Simulation summary

At the DFT-r2SCAN level, the (110) surface of MgZrPdZn in F-43m (9.2 Å film) shows a work function of 3.93 eV.

At the EAM (force field) level, L10 CoPt in P4/mmm shows a volume of 12.9 Å³ per atom. Measurements on it find a volume of 13.34 Å³/atom (diffraction).

At the HISS level, the Pb₃Sn₂S₄Se (100) surface in I4mm (slab thickness = 8.3 Å) shows a calculated band gap of 1.44 eV.

According to PBEsol+D3(BJ), the (110) surface of MgZn2O3 in C2221 (12.9 Å film) has an ionization energy of 6.11 eV.

According to MACE-MPA-0 (machine-learned potential), MnNiF₆ in R3̄ has an elastic constant C44 of 57.93 GPa, a Poisson's ratio (Hill average) of 0.054, a longitudinal speed of sound in a polycrystal of 4.816 km/s, a transverse speed of sound in a polycrystal of 3.306 km/s and an elastic Debye temperature of 465.2 K.

At the DFT-r2SCAN level, FeNi₃ in Fmmm shows a density of states within about 0.4 eV of the Fermi level of 0.630 states/eV per atom, a spin polarisation near the Fermi level of -57.97 % and a largest spin moment on one atom of 3.169 μB. When FeNi3 (Cu3Au type, Pm-3m) is measured, the ordered moment is 2.97 μB (for Fe, ordered, neutron diffraction).

According to DFT-PBEsol, Tl-site Sn (6-fold site) in Nb₂Tl₅S₄Cl₉ in Immm (1 in every 10 substituted) has a substitution energy of 1.30 eV.

At the HSE12 level, a 2D slab of ScSiSe₃ in R3̄ (layer count 1) shows a calculated band gap of 2.48 eV.

According to DFT-r2SCAN, the (11-20) surface of MgV4AlC2 in P-6m2 (5.8 Å film) has a work function of 3.60 eV.

At the HSEsol level, the La₃Rh₂In₃ (010) surface in C2/m (slab thickness = 11.9 Å) (remark: doubtful: it includes the strain energy of another functional's geometry) shows a surface energy of 1.27 J/m².

At the MACE-MPA-0 (machine-learned potential) level, Ir₃Co₁₁ in P6̄m2 shows an elastic constant C44 of 86.92 GPa and a Poisson's ratio (Hill average) of 0.294.

At the DFT-PBEsol level, a neutral Ti vacancy (5-fold site) in BaTi4O6 in P4/mmm (33-atom cell, from the pure elements) shows a formation energy of 4.08 eV.

According to MS0, a neutral missing Se atom (site 3 of 4) in TiPt₃Se₈ in P3̄m1 (36-atom simulation cell) has a density of states within about 0.4 eV of the Fermi level of 0.266 states/eV per atom.

According to HSEsol, the Fr₂Tl₃I₅ (010) surface in C2/m (slab thickness = 10.1 Å) has a calculated band gap of 3.68 eV.

At the DFT-PBEsol level, La₈AuZn₂ in C2/m shows a bulk modulus of 40 GPa.

At the DFT-HSE06 level, O-site F in MgCoO₃ in R3̄ (1 in every 24 substituted) (remark: doubtful: the cell isn't fully relaxed) shows a calculated widest gap near the Fermi level of 2.587 eV, a calculated gap between filled and empty levels of 2.587 eV, a net spin moment of the cell of 7 μB and a largest spin moment on one atom of 0.991 μB.

At the DFT-r2SCAN level, GeSi₁₂C in R3m shows a lattice constant a of 3.766 Å and a lattice constant c of 64.78 Å.

At the MACE-MPA-0 (machine-learned potential) level, Cl-site Br (next to 3 K, 1 Rb and 2 Tl) in RbK₂TlCl₄ in P2/m (1 in every 16 substituted) shows a substitution energy of 0.31 eV.

At the DFT (LDA) level, KAgCdSe₂ in P1̄ shows a calculated widest gap near the Fermi level of 1.369 eV and a calculated gap between filled and empty levels of 1.369 eV.

According to HISS, HfPtTe₄ in P3̄m1 (remark: doubtful) has a density of states within about 0.4 eV of the Fermi level of 0.127 states/eV per atom.

At the DFT-PBEsol level, Ca₆S₅ in C2/m shows a bulk modulus of 52 GPa.

According to DFT-r2SCAN, Zn substituting for Pt (site 2 of 3) in Pt3Al in P4/mbm (1 in 24) has a lattice constant a of 5.453 Å, a lattice constant c of 7.914 Å, a mean distance from the doped site to its 13 nearest neighbours of 2.799 Å and a change in volume per atom of -0.280 %.

At the DFT-r2SCAN level, the SrSiO₃ (010) surface in Pna2₁ (slab thickness = 5.6 Å) shows a calculated band gap of 4.36 eV.

According to DFT-HSE06, Eu-site La in EuHCl in P4/nmm (1 in every 8 substituted) has a calculated widest gap near the Fermi level of 1.108 eV and a calculated gap between filled and empty levels of 0.000 eV.

According to rVV10, In4SSe2Te3 in Cm has a lattice constant a of 7.367 Å, a lattice constant b of 4.144 Å and a lattice constant c of 19.79 Å.

At the rev-vdW-DF2 level, the TaNb₂Si₂ (101) surface in P4/mbm (slab thickness = 12.3 Å) (remark: doubtful: it includes the strain energy of another functional's geometry) shows a surface energy of 2.71 J/m².

At the DFT-r2SCAN level, Ta-site Au (site 1 of 2) in 6R-TaSe₂ (1 in every 8 substituted) shows a density of states within about 0.4 eV of the Fermi level of 0.511 states/eV per atom.

According to DFT-r2SCAN, a (11-20) film of WMoGe2 (about 10 Å thick, with Si for the outermost Ge) has a density of states within about 0.2 eV of the Fermi level of 0.506 states/eV per atom.

At the DFT-PBEsol level, Cu substituting for Hg in HgPo in P3121 (1 in 12) shows a substitution energy of 0.56 eV.

According to DFT-PBEsol, Pd-site Co (site 2 of 4) in Pd₉AgBi₂ in P4/mmm (1 in every 18 substituted) has a density of states within about 0.4 eV of the Fermi level of 0.744 states/eV per atom, a spin polarisation near the Fermi level of -19.23 %, a net spin moment of the cell of 1.626 μB and a largest spin moment on one atom of 1.568 μB.

According to DFT-PBEsol, ordered PdGe₀.₅Si₀.₅ in P2₁ has a shortest distance between two atoms of 2.426 Å.

According to DFT-HSE06, a film with its surfaces parallel to the (001) planes of GeTe₂ (around 12 angstroms thick, outermost tellurium swapped out for sulfur) has an electron affinity of 4.68 eV.